Simulation summary

| Formula | Symmetry | Case | Theory | Remark | Result | experiment |
|---|---|---|---|---|---|---|
| HfTiMoNi | P4mm, #99 | - | r²SCAN+SOC | - | volume 15.8 Å³/atom | - |
| Sn2PbSi | R3m | - | MS1 | - | volume 32.5 Å³/atom | - |
| ZnO | F-43m | - | HISS | - | volume 11.7 Å³/atom | ZnO (P63mc): volume 11.90 Å³/atom (293 K, diffraction) |
| NbAs2 | C2/m | +1.5% biaxial strain in the (001) plane, other dimensions held | r²SCANh+SOC | - | strain energy E_s 8.457 meV per atom; mean in-plane stress (negative in compression) 4.853 GPa | - |
| PbTaNbO6 | Cm | - | SevenNet-l3i5 (machine-learned potential) | - | bulk modulus K 87 GPa | - |
| CaSrICl3 | R3m, #160 | - | DFT-r2SCAN | - | harmonic average of the effective mass of holes over crystal directions 1.374 m₀ | - |
| MnS2 | Pa-3 | - | DFT-r2SCAN | - | lattice parameter a 5.526 Å; density ρ 4.686 g/cm^3; average nearest-neighbor distance ⟨d_NN⟩ 2.248 Å | MnS2 (hauerite, Pa-3): density 3.46 g/cm³ (specific gravity) |
| SrCaI4 | P2/m, #10 | -2% biaxial strain in the (100) plane | HISS+SOC | - | theoretical E_gap 4.73 eV | - |
| Ag2CdI4 | I-42m | +1.2% biaxial strain in the (100) plane | DFT-r2SCAN | without LO-TO splitting | ω_max(Γ) 140 cm⁻¹ | - |
| CdCN2 | R-3m, #166 | +1% biaxial strain in the (0001) plane | MN12-SX | - | theoretical smallest direct gap 3.235 eV | - |
| Ti6Mo2Cu3Ni | I4mm, #107 | - | DFT-HSE06 | doubtful: the cell and its end members may not have kept one structure | E_mix (ref. Ti3MoCu2 and Ti3MoNi2, both P4/mmm) 3.495 meV per atom | - |
| CsZnP | P63/mmc, #194 | - | DFT-PBEsol | - | Debye temperature from elastic constants 259.5 K | - |
| scheelite-type LuVO4 | I41/a | -0.5% biaxial strain in the (110) plane | DFT-r2SCAN | - | strain energy E_s 0.433 meV per atom; mean in-plane stress (negative in compression) -1.218 GPa | - |
| RuRh3 | Pmmm | - | PET-OMAD-S (machine-learned potential) | without LO-TO splitting | ω_max(Γ) 234 cm⁻¹ | - |
| Na3LiSr2O4 | Cm, #8 | - | DFT-r2SCAN | - | Hill-averaged shear modulus G_H 40.83 GPa; VRH-averaged elastic modulus E 101.5 GPa; maximum phonon frequency at Γ (simulation cell) 476.1 cm⁻¹; E_mix (ref. Na2SrO2 and Li2SrO2, both P-3m1) 23.19 meV per atom; Hill-averaged Poisson ratio 0.242; longitudinal wave speed c_L in a polycrystal 5.776 km/s | - |
| Ga2AsSb | Cm | -1.5% uniaxial strain along [100] | DFT (LDA) | - | volume 24.7 Å³/atom | - |
| CaZnMg2O4 | Pmm2, #25 | - | DFT (LDA) | - | average high-frequency dielectric constant 3.972; n_avg (long-wavelength limit, mean over directions) 1.993 | - |
| Hf2GaSb3 | P-4m2, #115 | at 1.5 GPa | WC | - | volume 21.3 Å³/atom | - |
| Hf3VN4 | Pmmm | - | DFT-r2SCAN | - | density of electronic states g(E) within roughly 0.2 eV on either side of the Fermi level 0.233 states/eV per atom; DOS spin polarization near E_F -16.22 %; maximum spin magnetic moment on a single atom 1.966 μB | - |
| CaAg2SiSe2S2 | C2, #5 | - | DFT-HSE06 | - | formation enthalpy -0.86 eV per atom | - |
| Si3C | P3m1, #156 | - | Tersoff (force field) | - | volume 14.4 Å³/atom | - |
| PdO2 | P63mc | +1% biaxial strain in the (0001) plane | HSE06+D3(BJ) | - | theoretical smallest direct gap 2.872 eV | - |
| Lu2H2ClI3 | P3m1 | - | HSE06+D3 | without LO-TO splitting | ω_max(Γ) 1035 cm⁻¹ | - |
| RbKPb2Sb2 | P4mm, #99 | - | DFT-PBEsol | - | formation enthalpy -0.25 eV per atom | - |